[optB86b-vdW] NaCl-type ytterbium(III) phosphide: formation energy = -1.27 eV/atom
[BLYP] Ni (space group Fm-3m): net magnetic moment = 0.63 μB/atom; vs experiment: saturation moment per atom 0.604 μB (fcc)
[HSE06] calcium diiodide (space group P-3m1, No. 164): calculated band gap = 5.02 eV; vs experiment: band gap 6.0 eV
[LDA] Pt2B (space group P63/mmc): net magnetic moment = 0.00 μB/atom
[r2SCAN] Ga1 Mo4 S8 (space group F-43m, No. 216): lattice constant a = 9.790 Å; vs experiment: a = 9.74 Å (diffraction)
[vdW-DF2] rock-salt baria (space group Fm-3m, No. 225): calculated least direct gap = 2.27 eV; vs experiment: smallest direct gap 3.98 eV (NaCl type, single crystal, 2 K, direct gap at X point)
[HSE06] rock-salt NaF (space group Fm-3m): calculated band gap = 8.42 eV; vs experiment: band gap 11.5 eV
[LDA] 211 MAX phase vanadium aluminium carbide (remark: without LO-TO splitting): highest zone-center phonon frequency = 736 cm-1
[r2SCAN] Cs1 Dy1 Te3 Zn1 (space group Cmcm, No. 63): lattice constant a = 4.411 Å, lattice constant b = 17.108 Å, lattice constant c = 11.692 Å; vs experiment: a = 4.384, b = 16.709, c = 11.619 Å (153 K, diffraction, on the paper's own axes)
[BEEF-vdW] KSi2P3 (space group C2/c): volume = 23.1 Å³/atom; vs experiment: volume 22.44 Å³/atom (296 K, diffraction)
[AM05] Ta4AlC3 MAX phase: volume = 12.6 Å³/atom; vs experiment: volume 12.64 Å³/atom (293 K, diffraction)
[HSEsol] K3GdF6 (space group P21/c): net magnetic moment = 0.70 μB/atom